First-principles data

## rocksalt lithium chloride, (110) surface plane, 5.4 Å slab
HSE06 results
ionization potential: 7.23 eV

## massicot (lead(II) oxide), two-dimensional (2D) nanosheet, 2 ML
r2SCAN+rVV10 results
ionization potential: 5.02 eV

## pyrite FeS2 in Pa-3, (001) surface, 10.7 Å film
PBE results
remark: doubtful
ionization potential: 4.60 eV

## monoclinic BiS2 (bismuth disulfide) in C2/m, (001) surface plane, 13.2 Å slab
r²SCAN results
ionization potential: 5.20 eV

## layered hexagonal aluminum nitride, (11-20) surface plane, 9.9 Å slab
PBE results
ionization potential: 4.67 eV
observed: AlN (P63mc): ionisation energy = 9.5 eV (air-exposed epitaxial film, unchanged after sputter and anneal, synchrotron ARUPS)

## baddeleyite-type TiO2 in P21/c, (001) surface, 9.9 Å film
PBEsol results
remark: doubtful: the cells may differ in a second way, such as a distortion that only some of them made, so their differences needn't come from the stated change
ionization potential: 7.69 eV
observed: TiO2 (P42/mnm): ionisation energy = 7.57 eV (single crystal, (001) face, UPS work function plus XPS valence-band edge)

## trigonal LiGaS2 (lithium thiogallate) in P-3m1, (10-10) surface plane, 12.2 Å slab
PBE+D3(BJ) results
ionization potential: 6.23 eV

## rhombohedral CdP2SnS6 in R-3, two-dimensional (2D) nanosheet, 1 layer thick
LDA results
ionization potential: 5.81 eV

## SnPtSe3S, two-dimensional (2D) nanosheet
PBE results
ionization potential: 5.50 eV

## alpha-PbF2 in Pnma, (010) surface, 5.8 Å film
PBE0@PBE results
ionization potential: 7.58 eV

## rock-salt ZnO in Fm-3m, (001) surface, 4.3 Å film
PBEsol results
ionization potential: 5.27 eV
observed: ZnO (P63mc): ionisation energy = 7.3 eV (n-type, photoelectric emission)

## wurtzite magnesium telluride, (10-10) surface plane, 7.9 Å slab
SCAN results
ionization potential: 6.08 eV

## 4H-silicon carbide, (10-10) surface plane, slab thickness 10.7 Å, H-passivated
PBEsol results
ionization potential: 4.99 eV

## trigonal Al2AsSb in P3m1, (11-20) surface plane, 12.5 Å slab
PBEsol results
ionization potential: 4.95 eV

## ZnBi2Se4 in R-3m, sheet, 2 layers
PBEsol+D3 results
ionization potential: 5.32 eV

## tetragonal K4NaCl5 in I4/m, (001) surface plane, 6.1 Å slab
HSE06@PBE results
ionization potential: 7.29 eV